DFT results

Compound	Space group	Case	Method	Result	lab value
InGa₂As₂Sb	I4̄m2	sheared by +3.6% between the [110] and [001] axes	PBEsol	lowest optical phonon frequency at Γ (imaginary shown as negative) 52.39 cm⁻¹	-
strontium lead titanium oxide SrPbTi₂O₆	Pmm2	uniaxial strain ∥ [010]: +3.6%	SevenNet-l3i5 (machine-learned potential)	ΔE vs. the undeformed cell 3.660 meV per atom; uniaxial stress (+ tensile, − compressive) 2.198 GPa	-
rock-salt potassium chloride	-	-	PET-OMat-S (machine-learned potential)	mean atomic volume 33 Å3/atom	volume 30.94 Å³/atom (diffraction)
AuAlNCl	R3m	on the lattice of AgAlNCl	vdW-DF-cx	density of states N(E) averaged over approximately EF ± 0.2 eV 0.533 states/eV per atom	-
Sn₆S₅Se	Amm2	-	PBEsol	lattice parameter a 12.21 Å; b 4.065 Å; cell length c 11.36 Å; theoretical density 5.606 g/cc; nearest-neighbor distance averaged over all atoms 2.613 Å; minimum first-shell coordination distance d_min of Se 2.728 Å	-
KTiOSe	Pmm2	-	HSE03	net spin moment 0.2 μB per atom	-
Ge₄SSe₂Te	Pm	uniaxial strain ∥ [100]: +3.6%	LDA	hole effective mass mh* harmonically averaged over directions 0.745 mₑ	-
tantalum niobium nitride Ta₃Nb₄N₇	C2/m	pressure: 3 GPa	LDA	mean atomic volume 10 Å3/atom	-